DFT results

formula	symmetry	case	expt.	theory	remark	result
MgZnCl₄	Cmmm	-	-	r²SCAN	-	electron effective mass m* 0.40 m_0
Ga₄Al₄N₃As₅	Pm	-	-	GGA-PBEsol	-	density ρ 4.759 g/cm3; average nearest-neighbor distance 2.122 Å; cell parameter a 6.462 Å; unit-cell parameter b 3.638 Å; cell length c 11.93 Å; angle β between the conventional lattice vectors a and c 90.29 deg
1T-platinum disulfide	-	-	band gap = 0.7 eV (powder, quoted from Hulliger)	rev-vdW-DF2	-	calculated energy gap 0.21 eV
B2 AlNi	-	biaxial ε∥ = +1.5%, (111) plane	-	PET-MAD-S 1.6 (machine-learned potential)	without LO-TO splitting	highest optical phonon frequency at Γ 307 cm-1